{"compound": "orthorhombic PtSn₄ intermetallic", "space_group": "Ccce, no. 68", "method": "PBE", "calculated band gap [eV]": 0.00, "experimental value": "band gap 0 eV (orthorhombic PtSn4 type, metallic, no gap)"}
{"compound": "tetragonal Mn₂SiO₄", "space_group": "I-42d, no. 122", "system": "double counting: following, kelvin: 600", "method": "PBEsol+DMFT at 600 K", "magnetic ions' share of the states at the poorer edge of the gap by DMFT, taken as 0 if there is no gap or a wide band sets it [%]": 0.0, "mean lasting moment of the Mn atoms by DMFT [μB]": 4.8}
{"compound": "tetragonal strontium manganese antimonide SrMn₂Sb₂", "space_group": "I4/mmm, no. 139", "system": "double counting: following, kelvin: 600", "method": "PBEsol+DMFT at 600 K, paramagnetic", "paramagnet's gap by DMFT [eV]": 0.2, "paramagnet's largest lasting local moment along one axis by DMFT [μB]": 4.6, "largest instantaneous local moment along one axis by DMFT [μB]": 4.66}
{"compound": "YAgO2", "space_group": "P63/mmc", "method": "r²SCAN", "energy above competing phases [meV/atom]": -7}
{"compound": "monoclinic KCu₂(SO₄)₂(OH)·H₂O", "space_group": "Cm, no. 8", "method": "r2SCAN+rVV10", "largest atomic moment [μB]": 0.71, "magnetisation [T]": 0.00, "lead of parallel spins over the best other order [meV per magnetic atom]": -1}
{"compound": "monoclinic lithium manganese fluoride LiMnF₄", "space_group": "P2₁/c, no. 14", "method": "r²SCAN", "density [g/cm³]": 3.51, "energy above competing phases [meV/atom]": -15, "cohesive energy [eV/atom]": 4.37}
{"compound": "monoclinic Sc₂Cm₄O₉", "space_group": "C2/m, no. 12", "method": "r²SCAN", "largest atomic moment [μB]": 6.33, "magnetisation [T]": 0.00, "lead of parallel spins over the best other order [meV per magnetic atom]": -24}
{"compound": "α-Hg₃S₂Cl₂", "space_group": "I2₁3, no. 199", "method": "r2SCAN+rVV10", "density [g/cm³]": 6.85, "energy above competing phases [meV/atom]": -62, "cohesive energy [eV/atom]": 2.13, "experimental value": "density 6.9 g/cm³ (α (corderoite), body-centred cubic, from X-ray cell)"}
{"compound": "trigonal calcium yttrium tin nitride CaYSnN₃", "space_group": "P3m1, no. 156", "method": "HSE06", "calculated least direct gap [eV]": 2.78}
{"compound": "triclinic Si₃H₃OBr₇·H₂O", "space_group": "P1, no. 1", "method": "r2SCAN+D4", "remark": "without LO-TO splitting", "top optical phonon [cm-1]": 3785}
{"compound": "La2Cu11Zn6", "space_group": "R-3m", "method": "r²SCAN", "density [g/cm³]": 8.07, "energy above competing phases [meV/atom]": 29, "cohesive energy [eV/atom]": 3.30, "states at Fermi level [per eV per atom]": 0.50}
{"compound": "orthorhombic NaTl₂O₂Cl₃", "space_group": "Pmmn, no. 59", "method": "r2SCAN+rVV10", "density [g/cm³]": 5.50, "energy above competing phases [meV/atom]": 23, "cohesive energy [eV/atom]": 3.11}
{"compound": "triclinic Co₃OF₅", "space_group": "P1, no. 1", "method": "PBE+U", "largest atomic moment [μB]": 2.73, "magnetisation [T]": 0.44, "lead of parallel spins over the best other order [meV per magnetic atom]": -31}
{"compound": "trigonal KCdAu₃(CN)₆", "space_group": "P312, no. 149", "method": "PBEsol, on the structure from r2SCAN, of the electrons alone", "refractive index in PBEsol": 1.886, "birefringence in PBEsol": 0.059}
{"compound": "tetragonal lithium manganese fluoride LiMn₂F₆", "space_group": "P4₂nm, no. 102", "method": "r²SCAN", "net moment [μB/atom]": 0.00}
{"compound": "orthorhombic cerium yttrium scandium oxide CeYSc₂O₆", "space_group": "Pmn2₁, no. 31", "method": "r2SCAN+U", "remark": "the magnetic order is undecided", "largest atomic moment [μB]": 0.92, "magnetisation [T]": 0.00, "lead of parallel spins over the best other order [meV per magnetic atom]": -0.2}
{"compound": "hexagonal YRh₃Ga₂ intermetallic", "space_group": "P6/mmm, no. 191", "method": "r²SCAN", "volume [Å³/atom]": 16.8}
{"compound": "tetragonal K₂Sr(O₂)₂", "space_group": "P-4m2, no. 115", "method": "r²SCAN", "density [g/cm³]": 3.40, "cohesive energy [eV/atom]": 3.49}
{"compound": "MgHfO3", "space_group": "R3c", "method": "r²SCAN", "density [g/cm³]": 7.33, "energy above competing phases [meV/atom]": 32, "cohesive energy [eV/atom]": 6.76}
{"compound": "triclinic barium gadolinium oxide Ba₁₁Gd₄O₁₇", "space_group": "P-1, no. 2", "method": "r²SCAN", "net moment [μB/atom]": 0.00}
{"compound": "CsSnI3", "space_group": "Pnma", "method": "r²SCAN", "electronic permittivity by r2SCAN": 6.62}
{"compound": "Sr2MnGaO5", "space_group": "Ima2", "method": "r2SCAN+rVV10", "net moment [μB/atom]": 0.00}
{"compound": "orthorhombic calcium vanadium nitride Ca₂VN₃", "space_group": "Cmc2₁, no. 36", "method": "PBE", "energy of formation [eV/atom]": -1.15}
{"compound": "triclinic Cu₃FeGeS₅", "space_group": "P1, no. 1", "method": "r²SCAN", "net moment [μB/atom]": 0.00}